cesium beryllium arsenide Cs4BeAs2 (R-3m, no. 166) / HSE06 / bulk modulus B 13 GPa
FeOsAl4 intermetallic (Pmc2_1, no. 26) / PET-OMat-S (machine-learned potential) / bulk modulus B 147 GPa
magnesium yttrium platinum silicide Mg3Y3PtSi2 (P-62m, no. 189) / PET-OMat-S (machine-learned potential) / bulk modulus B 77 GPa
Sr2Ag intermetallic (Pnma, no. 62) / PBEsol / bulk modulus B 21 GPa
Ge4TeSe3 (R-3m, no. 166) / rVV10 / bulk modulus B 29 GPa [measured: Ge4TeSe3 (alloy, P63mc): bulk modulus = 20 GPa (synchrotron powder XRD in a diamond anvil cell)]
Hf4Ni7PdSn4 intermetallic (P-43m, no. 215) / PBEsol / bulk modulus B 170 GPa
Ga3SiCPN2 (Pm, no. 6) / PBEsol / bulk modulus B 153 GPa
Pb3SSe2 (P2_1/m, no. 11) / PET-OMAD-S (machine-learned potential) / bulk modulus B 49 GPa
Cs2CuAgCrTe4 (Cm) / SevenNet-0 (machine-learned potential) / bulk modulus B 22 GPa
Pd3PtZnCd (I4/mmm) / PET-OMat-S (machine-learned potential) / bulk modulus B 145 GPa
TiRhCoSn intermetallic (F-43m, no. 216) / PET-OMat-S (machine-learned potential) (remark: not the ground state) / bulk modulus B 169 GPa
Ta4WRu (P4/mmm) / PBEsol / bulk modulus B 249 GPa
yttrium hafnium nitride YHf2N3 (P-3m1, no. 164) / PET-OMAD-S (machine-learned potential) / bulk modulus B 233 GPa
AgCd2GaSe4 (I-42m) / PBEsol / bulk modulus B 56 GPa
Nb4VW3 (Cmmm) / r2SCAN / bulk modulus B 224 GPa
chalcopyrite zinc germanium phosphide (I-42d, no. 122) / optB88-vdW / bulk modulus B 72 GPa [measured: bulk modulus = 79 GPa (energy-dispersive x-ray diffraction in a diamond anvil cell)]
lithium copper arsenide Li2CuAs (Cmcm, no. 63) / PBEsol / bulk modulus B 44 GPa
ZnAlGaSe2S2 (P222, no. 16) / SevenNet-l3i5 (machine-learned potential) / bulk modulus B 46 GPa
Mn3Co2 intermetallic (C2/c, no. 15) / PBEsol / bulk modulus B 309 GPa
W4CoCuAl10 (Pmmm) / PET-OMat-S (machine-learned potential) / bulk modulus B 149 GPa
BiInSb2Te6 (Pm) / SevenNet-0+D3(BJ) (machine-learned potential) / bulk modulus B 41 GPa
Pt7Ag5 (C2/m) / PBEsol / bulk modulus B 212 GPa
Mg2Co4AsP3 (Amm2, no. 38) / r2SCAN / bulk modulus B 154 GPa
Li4Si2Se3S3 (P1, no. 1) / PET-OMAD-S (machine-learned potential) / bulk modulus B 34 GPa